Computed values

triclinic silver indium diselenide (space group P1, no. 1)
functional: DFT-PBEsol
cell volume per atom: 27 Å^3/atom
experiment: AgInSe2 (I-42d): volume = 27.27 Å³/atom (diffraction)

hexagonal AuCaSc (space group P-62m, no. 189)
functional: DFT (LDA)
density of electronic states g(E) within roughly 0.2 eV on either side of the Fermi level: 1.135 states/eV per atom

rock-salt HgSe (space group Fm-3m), at 6 GPa
functional: optB88-vdW
cell volume per atom: 22 Å^3/atom
experiment: HgSe (F-43m) at ambient pressure: volume = 28.15 Å³/atom (diffraction)

rock salt vanadium mononitride (space group Fm-3m, no. 225), at 16 GPa
functional: DFT (LDA)
density of electronic states g(E) within roughly 0.2 eV on either side of the Fermi level: 0.724 states/eV per atom
mean magnitude of the group velocity on the Fermi surface: 4.933 10⁵ m/s

rhombohedral Cu<sub>4</sub>MgSn<sub>2</sub>Sr (space group R-3m, no. 166)
functional: SevenNet-l3i5 (machine-learned potential)
polycrystalline shear modulus in the Voigt-Reuss-Hill approximation: 12.63 GPa
VRH-averaged elastic modulus E: 35.59 GPa
c<sub>11</sub>: 105.2 GPa
c<sub>12</sub>: 65.56 GPa
c<sub>13</sub>: 41.90 GPa
c<sub>33</sub>: 85.81 GPa

triclinic Ag<sub>2</sub>Cu<sub>2</sub>Ir<sub>2</sub>Ni (space group P1, no. 1), P1 order with 46% unlike pairs
functional: DFT-HSE06
remark: doubtful: it includes the strain energy of another functional's geometry
energy relative to the Cm ordering with 82% unlike pairs: -139.4 meV/atom

monoclinic Co<sub>3</sub>Fe<sub>2</sub>Mn<sub>2</sub> (space group Cm, no. 8)
functional: DFT-r2SCAN
remark: doubtful
heat of formation: 0.0 eV atom⁻¹

Pb3ZrTi2O9 (space group Pm), +2.4% uniaxial strain along [001], other dimensions held
functional: B3LYP
calculated smallest direct gap: 3.946 eV

WIr2Co (space group Ama2)
functional: MACE-MPA-0 (machine-learned potential)
wavenumber of the lowest-lying optical phonon at the Brillouin zone centre (negative if imaginary): 90.28 cm-1

orthorhombic Ca<sub>2</sub>Ga<sub>2</sub>O<sub>5</sub> (space group Ima2, no. 46), -1.2% uniaxial strain along [010]
functional: DFT-r2SCAN
longest center-to-vertex distance in the Ga coordination polyhedron: 2.115 Å
average transverse strain: 0.402 %

monoclinic As<sub>4</sub>GeSnTe<sub>8</sub> (space group C2/m, no. 12)
functional: r²SCAN+rVV10
calculated E<sub>gap</sub>: 0.2 eV

trigonal lithium hexafluoromolybdate(IV) (space group P312, no. 149), -1.5% biaxial strain in the (0001) plane, other dimensions held
functional: DFT-HSE06
net spin moment: 0.2 Bohr magnetons per atom

Pd5Cu3 (space group P4/mmm), on the lattice of Au5Cu3
functional: DFT-r2SCAN
density of electronic states g(E) within roughly 0.2 eV on either side of the Fermi level: 0.990 states/eV per atom
polycrystalline shear modulus in the Voigt-Reuss-Hill approximation: 34.15 GPa
VRH-averaged elastic modulus E: 90.93 GPa
c<sub>11</sub>: 138.9 GPa
c<sub>12</sub>: 54.50 GPa
c<sub>13</sub>: 79.02 GPa

cubic Gd<sub>3</sub>In<sub>5</sub>O<sub>12</sub> (space group Ia-3d, no. 230)
functional: PET-OMat-S (machine-learned potential)
remark: without LO-TO splitting
ω<sub>max</sub>(Γ): 636 cm-1

HfAu4Zn (space group F-43m)
functional: DFT-r2SCAN
heat of formation: 0.0 eV atom⁻¹

trigonal CuF<sub>6</sub>Ge (space group P-31c, no. 163)
functional: DFT-r2SCAN
heat of formation: -2.3 eV atom⁻¹